Simulation summary

PBE0@PBE predicts that monoclinic ZrO2 in P21/c has a computed band gap of 6.31 eV. As measured, it has a band gap of 5.5 eV.
PBEsol gives a slab cut parallel to the (100) plane of NaAlSi (roughly 8 Å in thickness, outermost Al sites occupied by Tl) a work function of 3.70 eV.
PBE gives the (100) orthorhombic PdSi surface (film thickness 8.3 Å) (remark: doubtful: it includes the strain energy of another functional's geometry) a surface energy of 1.47 J/m².
PW91 gives a sheet of MoSe2 an ionization potential of 5.39 eV.